Simulation summary

## B2 ScPt(110) [Pm3̄m, No. 221], 11.5 Å thick film
r2SCAN+SOC results
WF: 3.64 eV

## IrRhNiAl₃ [P3m1, No. 156], neutral vacant nickel site, calculated in a cell of 36 atoms
r²SCAN results
mean radial shift ⟨Δr⟩ of the defect's first neighbours (negative if inward): -0.094 Å
largest displacement of a host atom: 0.146 Å

## YbHg [Pm3̄m, No. 221]
MS-PBEl results
remark: doubtful
density of states N(E) averaged over approximately EF ± 0.2 eV: 0.485 states/eV per atom
Fermi-surface average of vF: 7.923 10⁵ m/s

## L10 VRh
r²SCAN results
length of lattice vector a: 2.721 Å
c lattice constant: 3.632 Å
ρ_calc: 9.501 g/cm^3
mean distance to the closest neighbouring atom: 2.646 Å
average distance from V to its 12 nearest neighbors: 2.671 Å
expt.: a = 2.749, c = 3.595 Å (diffraction)

## YCu₄Ga₆ [P6̄m2, No. 187]
HSE06 results
E_f: -0.25 eV per atom

## AgF₂H(112̄0) [R3̄m, No. 166], 3.7 Å thick film
revTPSS results
ionization potential (IP): 6.28 eV

## SrPtCuAl₅ [Imm2, No. 44]
PBEsol results
density of states N(E) averaged over approximately EF ± 0.4 eV: 0.284 states/eV per atom

## Ti [P6/mmm, No. 191], substitutional manganese (11-fold site), 1 out of 36
PBEsol results
density of states N(E) averaged over approximately EF ± 0.4 eV: 1.200 states/eV per atom

## Y3Sc2 [R-3m], (11-20) surface, 3.4 Å film
r²SCAN results
surface energy σ: 1.25 J m-2

## K₃AgH₄ [Imm2, No. 44]
WC results
E_f: -0.12 eV per atom

## LaRuPdSi₂(100) [I4̄m2, No. 119], 6.2 Å thick film
r²SCAN results
surface energy σ: 1.70 J m-2

## Zr6FeAl2 [P-62m]
PBEsol results
length of lattice vector a: 7.861 Å
c lattice constant: 3.277 Å
expt.: a = 7.921, c = 3.36 Å (diffraction)

## MnP-type PtSi
optPBE-vdW results
density of states N(E) averaged over approximately EF ± 0.4 eV: 0.271 states/eV per atom

## MnIr3Al2 [P-3m1], (10-10) surface, 7.3 Å film
PBEsol results
magnetization M: 0.57 μ_B/atom

## CsCl-type RhIn [Pm-3m], Cd substituting for In, 1 in 16
r2SCAN+SOC results
density of states N(E) averaged over approximately EF ± 0.4 eV: 0.448 states/eV per atom

## CoPtSe₄ [C2/m, No. 12], sheet, N = 2 layers
PBEsol+DMFT results
max. long-lived d moment (PM state): 0.145 μB
maximum instantaneous local moment of a d shell: 1.341 μB
quasiparticle mass enhancement factor m*/mb: 1.114